DFT results

PET-OMAD-S (machine-learned potential) gives ordered Ba$_{0.25}$Sr$_{0.75}$S in Pm$\bar{3}$m a volume of 28.1 Å³/atom. SevenNet-0 (machine-learned potential) gives beta-tin nitride a volume of 17.4 Å³/atom. SevenNet-0 (machine-learned potential) gives Ti2SiO6 in C2 a volume of 18.1 Å³/atom. PET-OMAD-S (machine-learned potential) predicts that gamma-copper iodide in F$\bar{4}$3m has a volume of 26.4 Å³/atom. As measured, it has a volume of 29.08 Å³/atom (diffraction). PET-OMAD-S (machine-learned potential) gives niccolite (nickel arsenide) a volume of 14.0 Å³/atom. Measurements on NiAs (P63/mmc) find a volume of 14.07 Å³/atom (diffraction). DFT-PBEsol gives Hg$_{2}$Zn$_{3}$S$_{2}$Te$_{3}$ in Cm a volume of 26.9 Å³/atom. DFT-PBE predicts that zirconium cobalt boride (ZrCo$_{3}$B$_{2}$) in P6/mmm has a volume of 10.3 Å³/atom. Measurements on it find a volume of 10.39 Å³/atom (diffraction). PET-OMAD-S (machine-learned potential) gives ZrGeSi$_{4}$N$_{8}$ in C2/m a volume of 9.5 Å³/atom. DFT-PBEsol predicts that PZT 50/50 in Pmm2 has a volume of 13.5 Å³/atom. PET-OMat-S (machine-learned potential) gives GaAlNP in P3m1 a volume of 15.4 Å³/atom. PET-OMat-S (machine-learned potential) predicts that Fe$_{2}$CuNi intermetallic in P4/mmm has a volume of 11.5 Å³/atom. PET-OMAD-S (machine-learned potential) gives GaAl$_{2}$P$_{2}$As in Imm2 a volume of 21.1 Å³/atom. MACE-MPA-0 (machine-learned potential) predicts that double perovskite strontium aluminum tantalate has a volume of 12.1 Å³/atom. SevenNet-0 (machine-learned potential) predicts that tetragonal zinc fluoride has a volume of 12.2 Å³/atom. As measured, it has a volume of 11.56 Å³/atom (diffraction). DFT-PBEsol predicts that MgCdSeS in Cm has a volume of 25.3 Å³/atom. PBE+D3 predicts that ordered Al$_{0.5}$Ga$_{0.5}$Sb in P$\bar{4}$m2 has a volume of 29.8 Å³/atom. DFT (LDA) predicts that orthorhombic chromium vanadate in Cmcm has a volume of 10.9 Å³/atom. When CrVO4 (Cmcm) is measured, the volume is 11.38 Å³/atom (diffraction). PBE+D3(BJ) predicts that ordered Mg$_{0.5}$Cd$_{0.5}$O in P$\bar{4}$m2 has a volume of 14.1 Å³/atom. DFT-PBE gives barium zirconium oxide (BaZrO$_{2}$) in R3m a volume of 20.9 Å³/atom. MACE-MPA-0 (machine-learned potential) predicts that Li2SbNbO6 in R-3 has a volume of 11.0 Å³/atom. DFT-PBE predicts that LiNbO3-type lithium tantalate has a volume of 10.9 Å³/atom. In the lab, it shows a volume of 10.56 Å³/atom (diffraction). DFT-PBEsol gives magnesium zinc indium oxide (MgZnIn$_{4}$O$_{8}$) in F$\bar{4}$3m a volume of 12.8 Å³/atom. DFT-PBE predicts that cobalt ruthenium silicide (CoRuSi$_{4}$) in Pmmn has a volume of 13.9 Å³/atom. optB88-vdW gives SnBiSbTe$_{4}$ in R3m a volume of 34.1 Å³/atom.